Simulation summary

Calculations on O vacancy in the vicinity of the a-In3GaZn2O8/a-Al2O3 interface (5.2 Å deep in a-Al2O3 from interface 2, bonded to 3 Al, for EF at the valence band edge of a-In3GaZn2O8 and O2 molecules as the reservoir) with HISS (remark: one site in one model; the defect moves or rebonds away from this site; a lower structure may be missing; not checked against measurements) yield an E_form(q = +2) of -2.38 eV. With rev-vdW-DF2, we obtain for epsilon-TiH2 [I4/mmm] an average volume per atom of 7.1 Å³ per atom. In experiments on it, the volume is 7.25 Å³/atom (diffraction). With HSE06 on r2SCAN+rVV10 geometries, we obtain for antipolar orthorhombic (Pbca) HfO2 with Si on 9.38% of the cation sites (stress-free, one quasi-random Hf29Si3O64 cell) (remark: not checked against measurements; the polar phase is strongly distorted) an offset of the highest occupied level from that of the polar Pca2_1 phase, aligned at the anions of 0.23 eV and a CBM relative to the polar Pca21 phase's CBM, anion-aligned of -0.40 eV. Calculations on O* + NH3* → OH* + NH2* on Ru/Si-terminated CsCl-type RuSi(110) with rev-vdW-DF2 (remark: not checked against measurements) yield a ΔE of reaction with adsorbates at infinite separation of 0.51 eV. Calculations on the gas-phase dissociative ionization e⁻ + GeMe(OMe)3 → Ge(OMe)3 + CH3⁺ + 2 e⁻ with B2GP-PLYP-D3(BJ)//ωB97X-D3(BJ) (remark: not checked against measurements) yield an Eth (thermochemical, 0 K) of 13.19 eV. With DFT-r2SCAN, we obtain for the Σ3 (111)[1-10] symmetric tilt grain boundary in fcc Rh (pulled along its normal at 0 K with the lateral lattice held, 12-site bicrystal 2.7 Å across at its narrowest with boundaries 13 Å apart, 450 eV cutoff, strain counted from the clean bicrystal's length, tension positive) (remark: not fully relaxed) a stress along the loading direction at 15% strain of 22.9 GPa. Calculations on Ru(cyclo[C(CHCH3)CHCHCHCHCH]) adsorbed on Ru(0001) with rev-vdW-DF2 yield a q_Bader(ads) of -0.44 e, an adsorption-induced work function change at a coverage of one adsorbate per 1.02 nm² of -1.43 eV and a wavenumber of the stiffest harmonic adsorbate mode of 3078 cm^-1. With r2SCAN+rVV10, we obtain for aniline adsorbed on Ge(100)-(2×1), with one Cl on each dimer atom (molecularly adsorbed at 0.78 per nm²) a substrate deformation energy E_def,sub of 1.23 eV, a deformation energy of the adsorbate of 0.08 eV, an interaction energy between the deformed adsorbate and the deformed surface of -1.73 eV and an E_ads,nl (nonlocal dispersion part of the adsorption energy) of -0.45 eV.